First-principles data

At the RPA@r²SCAN level, tetragonal W2IrCo [P4/mmm] shows a heat of formation of -0.1 eV atom⁻¹.
According to PET-MAD-S 1.6 (machine-learned potential), tetragonal Os8AlGa [P4/n] (2/2 superlattice) has a heat of formation of 0.1 eV atom⁻¹.
According to mBEEF, monoclinic Ta2MoWN2 [P21/m] (2/2 superlattice) (remark: doubtful: it includes the strain energy of another functional's geometry) has a heat of formation of -0.7 eV atom⁻¹.
According to PET-MAD-S 1.6 (machine-learned potential), monoclinic Pb2Sn4S4TeSe [Cm] (1/1 superlattice) has a heat of formation of -0.5 eV atom⁻¹.
According to revTPSS, orthorhombic yttrium disulfide (YS2) [Immm] has a heat of formation of -1.8 eV atom⁻¹.
According to rev-vdW-DF2, a sheet of Ni2AsSe2 has a heat of formation of -0.2 eV atom⁻¹.
At the LDA level, VMoGe4 [Cmme] (2 + 2 superlattice) shows a heat of formation of -0.2 eV atom⁻¹.
At the PET-OMat-S (machine-learned potential) level, cubic Laves phase ZrMn2 shows a heat of formation of -0.2 eV atom⁻¹. When ZrMn2 (P63/mmc) is measured, the formation enthalpy is -66.6 kJ/mol (high-temperature drop calorimetry).
At the rSCAN level, tetragonal Cr2Ga [I4/mmm] (remark: doubtful: it includes the strain energy of another functional's geometry) shows a heat of formation of 0.1 eV atom⁻¹.
According to MS-B86bl, hexagonal TaMoCu3Ni3 [P-6m2] (1/1 superlattice) (remark: doubtful: it includes the strain energy of another functional's geometry) has a heat of formation of 0.1 eV atom⁻¹.
According to r²SCAN, Sr4CdInSi2 [Pmm2] (2 + 2 superlattice) has a heat of formation of -0.5 eV atom⁻¹.
At the WC level, monoclinic SrY2S4 [P2/m] (remark: doubtful: it includes the strain energy of another functional's geometry) shows a heat of formation of -2.2 eV atom⁻¹.
According to PBEsol, cubic ZrTiCo4 [F-43m] has a heat of formation of -0.4 eV atom⁻¹.
According to HSE06, Fe3Pd4Ni [I4/mmm] (remark: doubtful: it includes the strain energy of another functional's geometry) has a heat of formation of -0.3 eV atom⁻¹.
At the AM05 level, tetragonal BaCaAu6Ga2 [P4mm] (2/2 superlattice) (remark: doubtful: it includes the strain energy of another functional's geometry) shows a heat of formation of -0.4 eV atom⁻¹.
At the SevenNet-l3i5 (machine-learned potential) level, tetragonal CaCo2SiGe [I4mm] shows a heat of formation of -0.6 eV atom⁻¹.